Calculated properties

1. Bi1 Sb1 Se2 Te1 (R3m, #160), (0001)-plane biaxial strain: +0.75%: PBE+D3(BJ) strain perpendicular to the (0001) plane -0.876 %
2. MgAl2O4 spinel (Fd-3m): DFT (PBE) volume 9.8 A^3/atom [lab value: volume 9.45 Å³/atom (diffraction)]